Computed values

Task: estimate the HSE06 result for LaInO3 (lanthanum indium oxide) (P2_1/m, monoclinic).
Answer: cell volume per atom 16.4 Å³/atom
Experiment gives LaInO3 (Pnma) a volume of 13.97 Å³/atom (295 K, diffraction).